Simulation summary

According to BEEF-vdW, AlGa₂ZnCa (I-4m2, tetragonal) has a bulk modulus of 55 GPa.
According to PBEsol, Pd3AuInSn (P3m1) has a bulk modulus of 155 GPa.
According to PBEsol, BaKSF (P4/nmm, tetragonal) has a bulk modulus of 36 GPa.
At the PBEsol level, ZrSc₂S₄ (Cmmm, orthorhombic) shows a bulk modulus of 82 GPa.
At the LDA level, Al4AsSb3 (P3m1) shows a bulk modulus of 59 GPa.
According to PBEsol, Al₈Mg (I4/mmm, tetragonal) has a bulk modulus of 75 GPa.
At the SevenNet-l3i5 (machine-learned potential) level, Tl₂CaBr₄ (C2/m, monoclinic) shows a bulk modulus of 14 GPa.
According to MACE-MPA-0 (machine-learned potential), Ta₂Hf₃Sc (P-62m, hexagonal) (remark: doubtful: the cell is unstable against strain in DFT) has a bulk modulus of 123 GPa.
According to PET-OMat-S (machine-learned potential), IrRu₂V₃ (C2/m, monoclinic) has a bulk modulus of 239 GPa.
According to PBEsol, Ga₃Ba₃Ge₂SbO₁₄ (P321, trigonal) has a bulk modulus of 99 GPa.
At the PBEsol level, Ir5Au (P4/mmm) shows a bulk modulus of 327 GPa.
At the PBEsol level, Ti3AlN4 (Pm-3m) shows a bulk modulus of 287 GPa.
At the SevenNet-0 (machine-learned potential) level, RhBiF₆ (R-3, rhombohedral) shows a bulk modulus of 19 GPa.
According to HSE06, Ru₂SrGeP (I4mm, tetragonal) has a bulk modulus of 85 GPa.
According to PBEsol, magnesium chromate (MgCrO₄) (Cmcm, orthorhombic) has a bulk modulus of 67 GPa.
At the vdW-DF2 level, GaAlAgLiS₄ (I-4, tetragonal) shows a bulk modulus of 49 GPa.
According to PBEsol, In₂SrP₂ (R-3m, rhombohedral) has a bulk modulus of 56 GPa.
At the SevenNet-l3i5 (machine-learned potential) level, Mg₅PbSe₆ (C2/m, monoclinic) shows a bulk modulus of 58 GPa.
According to MACE-MPA-0 (machine-learned potential), Ca₂SrBaAs₂O (I4mm, tetragonal) has a bulk modulus of 44 GPa.
At the PBEsol level, AgNi₂Co (R-3m, rhombohedral) shows a bulk modulus of 186 GPa.
At the PBEsol level, Cd₆Te₅Se (P31m, trigonal) shows a bulk modulus of 43 GPa.
At the SevenNet-0 (machine-learned potential) level, Zr4Al (I4/m) shows a bulk modulus of 98 GPa.
At the PET-OMAD-S (machine-learned potential) level, molybdenum phosphide (MoP) (P-6m2, hexagonal) shows a bulk modulus of 218 GPa. In the lab, MoP (P-6m2) shows a bulk modulus of 213 GPa (WC-type hexagonal, powder, 300 K, high-pressure synchrotron XRD).
According to BLYP, In₂K₃Br₅ (I4/mmm, tetragonal) has a bulk modulus of 17 GPa.